Computed values

r²SCAN+rVV10 run on Sn₂P₂Se₆ (space group R3̄, no. 148) finished: theoretical E_gap = 1.12 eV [experimental value: Sn2P2Se6 (Pc): band gap 2.0 eV (77 K)]
DFT (PBEsol) run on CaNi4B (space group P6/mmm) finished: magnetic moment = 0.00 μ_B/atom
DFT (r2SCAN) run on Co₅Al₄Ge₂ (space group P3̄m1, no. 164) (remark: the magnetic order is undecided) finished: largest atomic magnetic moment = 0.35 Bohr magnetons, saturation magnetic polarisation Js = 0.00 T, magnitude of the spin polarization at the Fermi level = 0.00 %, energy advantage of parallel spin alignment over the best alternative arrangement = 0.0 meV per magnetic atom
DFT (r2SCAN) run on LiAu14Zn10In3 (space group P63/mmc) finished: average volume per atom = 17.0 Å^3/atom
DFT (r2SCAN) run on BaCu₄O₄ (space group P4/nbm, no. 125) finished: crystal density = 5.68 g/cm^3, energy relative to competing phases = 66 meV per atom, E_coh per atom = 4.33 eV/atom, density of states at the Fermi level = 0.41 per eV per atom
r²SCAN0 run on Ba24HgZr5O36 (space group P-3) finished: crystal density = 6.27 g/cm^3
hybrid DFT (HSE06) run on Tm₂TiO₅ (space group C2/c, no. 15) (remark: 4f moments left out) finished: magnetic moment = 0.00 μ_B/atom
r²SCAN-L run on Ru2GaAlGe (space group Cmcm) finished: magnetic moment = 0.00 μ_B/atom
DFT (r2SCAN) run on Pb2CrTaO6 (space group R-3) finished: largest atomic magnetic moment = 2.37 Bohr magnetons, saturation magnetic polarisation Js = 0.00 T, energy advantage of parallel spin alignment over the best alternative arrangement = -22 meV per magnetic atom
DFT (r2SCAN) run on Zr₆SiSb₂ (space group P6̄2m, no. 189), O interstitial (Oᵢ) finished: binding energy of an extra oxygen atom to the host lattice = 4.02 eV, lattice volume expansion due to a single oxygen interstitial = 6.9 Å^3, change in total magnetization of the cell upon insertion of one O atom = 0.00 Bohr magnetons
r²SCAN+rVV10 run on Ac₆WO₁₂ (space group R3̄, no. 148) finished: theoretical E_gap = 3.43 eV
r²SCAN, without spin-orbit coupling, at 300 K run on Ag20Bi3RuF32 (space group I-4) finished: electron density-of-states effective mass = 13.57 mₑ, m*_DOS,h = 21.24 mₑ